Simulation summary

Crystal & Space group & Method & Remark & Result & experiment \\
\hline
TcNi4Mg14LiO20 & #11 & r²SCAN+U & the magnetic order is undecided & largest atomic moment 1.65 μB; magnetisation 0.06 T; lead of parallel spins over the best other order -91 meV per magnetic atom & - \\
TcSn3HfHg3Ag8Te8Se8 & #5 & r²SCAN+rVV10 & - & largest atomic moment 3.10 μB; magnetisation 0.00 T; lead of parallel spins over the best other order -70 meV per magnetic atom & - \\
AlFe2B2 & #127 & r²SCAN & - & largest atomic moment 1.57 μB; magnetisation 0.79 T; size of the spin polarisation at Fermi level 86 %; lead of parallel spins over the best other order 20 meV per magnetic atom & AlFe2B2 (Cmmm): net moment 0.48 μB/atom (at 2 K, by magnetometry, on a single crystal); AlFe2B2 (orthorhombic AlFe2B2 type, Cmmm): ordered moment 1.4 μB (for Fe, neutron powder diffraction) \\
Cu6Ni2Re3Ta2Ti5 & #123 & r²SCAN & the magnetic order is undecided & largest atomic moment 0.36 μB; magnetisation 0.03 T; size of the spin polarisation at Fermi level 1 %; lead of parallel spins over the best other order -1 meV per magnetic atom & - \\
Al7MgAg8O16 & #166 & r²SCAN & the magnetic order is undecided & largest atomic moment 0.06 μB; magnetisation 0.03 T; size of the spin polarisation at Fermi level 55 %; lead of parallel spins over the best other order 2 meV per magnetic atom & - \\
MoV7Mg32O40 & #10 & r²SCAN+U & - & largest atomic moment 2.23 μB; magnetisation 0.38 T & - \\
TlTiTe2 & P-3m1 & r²SCAN & the magnetic order is undecided & largest atomic moment 0.84 μB; magnetisation 0.00 T; size of the spin polarisation at Fermi level 0.00 %; lead of parallel spins over the best other order -1 meV per magnetic atom & - \\
GaCoTh & #129 & r²SCAN & - & largest atomic moment 1.16 μB; magnetisation 0.00 T; size of the spin polarisation at Fermi level 0.00 %; lead of parallel spins over the best other order -24 meV per magnetic atom & - \\
Ru5Ta4 & #139 & r²SCAN & the magnetic order is undecided & largest atomic moment 0.48 μB; magnetisation 0.11 T; size of the spin polarisation at Fermi level 34 %; lead of parallel spins over the best other order 1 meV per magnetic atom & - \\
U4CN3 & #166 & r²SCAN & the magnetic order is undecided & largest atomic moment 1.55 μB; magnetisation 0.00 T; size of the spin polarisation at Fermi level 0.00 %; lead of parallel spins over the best other order -4 meV per magnetic atom & - \\
Lu2GdH3O3 & #62 & r²SCAN & - & largest atomic moment 6.84 μB; magnetisation 0.00 T; lead of parallel spins over the best other order -1 meV per magnetic atom & - \\
Ti23RhO48 & #8 & r²SCAN+U & the magnetic order is undecided & largest atomic moment 0.50 μB; magnetisation 0.01 T; lead of parallel spins over the best other order 0.0 meV per magnetic atom & - \\
Sn15MoGe16Si31N & #1 & r²SCAN & the magnetic order is undecided & largest atomic moment 1.29 μB; magnetisation 0.02 T; lead of parallel spins over the best other order 0.0 meV per magnetic atom & - \\
CoGe2O6 & #136 & r²SCAN & - & largest atomic moment 0.74 μB; magnetisation 0.00 T; lead of parallel spins over the best other order -8 meV per magnetic atom & - \\
CuCo3 & #166 & r²SCAN & the magnetic order is undecided & largest atomic moment 1.96 μB; magnetisation 0.00 T; size of the spin polarisation at Fermi level 0.00 %; lead of parallel spins over the best other order -1 meV per magnetic atom & - \\
BiTi2O & #71 & r²SCAN & the magnetic order is undecided & largest atomic moment 0.54 μB; magnetisation 0.14 T; size of the spin polarisation at Fermi level 8 %; lead of parallel spins over the best other order 2 meV per magnetic atom & - \\
Sn3HgCa24O32 & #221 & r²SCANh & the magnetic order is undecided & largest atomic moment 0.37 μB; magnetisation 0.03 T & - \\
Zn3Si5N8 & #1 & r²SCAN & - & largest atomic moment 0.29 μB; magnetisation 0.00 T & - \\
Sn3Rh3MgRb3O14 & #1 & r²SCAN & - & largest atomic moment 0.37 μB; magnetisation 0.00 T & - \\
Fe4NiAu2 & I4/mmm & r²SCAN & the magnetic order is undecided & largest atomic moment 3.05 μB; magnetisation 1.56 T; size of the spin polarisation at Fermi level 65 %; lead of parallel spins over the best other order 4 meV per magnetic atom & - \\
CdIr5NiMgB2 & #65 & r²SCAN & - & largest atomic moment 0.87 μB; magnetisation 0.00 T; size of the spin polarisation at Fermi level 0.00 %; lead of parallel spins over the best other order -8.2 meV per magnetic atom & - \\
Ti19S20 & #8 & r²SCAN & the magnetic order is undecided & largest atomic moment 0.23 μB; magnetisation 0.00 T; size of the spin polarisation at Fermi level 0.00 %; lead of parallel spins over the best other order -3 meV per magnetic atom & - \\
AlIrO4 & Cmmm & HSE & - & largest atomic moment 0.83 μB; magnetisation 0.00 T; lead of parallel spins over the best other order -66 meV per magnetic atom & - \\
PdFe5 & #191 & r²SCAN & - & largest atomic moment 2.96 μB; magnetisation 2.04 T; size of the spin polarisation at Fermi level 68 %; lead of parallel spins over the best other order 76 meV per magnetic atom & - \\
V2NiO6 & #12 & r²SCAN+U & the magnetic order is undecided & largest atomic moment 1.69 μB; magnetisation 0.20 T; lead of parallel spins over the best other order 0.0 meV per magnetic atom & - \\
Na3Fe5O9 & C2/c & r²SCAN+U & - & largest atomic moment 3.98 μB; magnetisation 0.00 T; lead of parallel spins over the best other order -247 meV per magnetic atom & - \\
Bi4InTi3Rb2 & #166 & r²SCAN+rVV10 & the magnetic order is undecided & largest atomic moment 0.59 μB; magnetisation 0.08 T; size of the spin polarisation at Fermi level 30 %; lead of parallel spins over the best other order 1 meV per magnetic atom & - \\
Mn2Ta5S10 & C2221 & r²SCAN+rVV10 & - & largest atomic moment 4.11 μB; magnetisation 0.00 T; size of the spin polarisation at Fermi level 0.00 %; lead of parallel spins over the best other order -6 meV per magnetic atom & - \\
Ni3Fe2 & #12 & r²SCAN & - & largest atomic moment 3.03 μB; magnetisation 1.68 T; size of the spin polarisation at Fermi level 59 %; lead of parallel spins over the best other order 88 meV per magnetic atom & Fe0.4Ni0.6 (alloy, Fm-3m): saturation moment per atom 1.5 μB (magnetisation) \\
Ru2ZnSn & P63/mmc & r²SCAN+rVV10 & - & largest atomic moment 1.02 μB; magnetisation 0.38 T; size of the spin polarisation at Fermi level 2 %; lead of parallel spins over the best other order 18 meV per magnetic atom & - \\
Cu2RuSiSe4 & I-42m & HSE & the magnetic order is undecided & largest atomic moment 2.58 μB; magnetisation 0.00 T & - \\
Nd6GeV5O24 & #44 & r²SCAN & 4f moments left out; the magnetic order is undecided & largest atomic moment 0.17 μB; magnetisation 0.02 T; lead of parallel spins over the best other order 0.0 meV per magnetic atom & - \\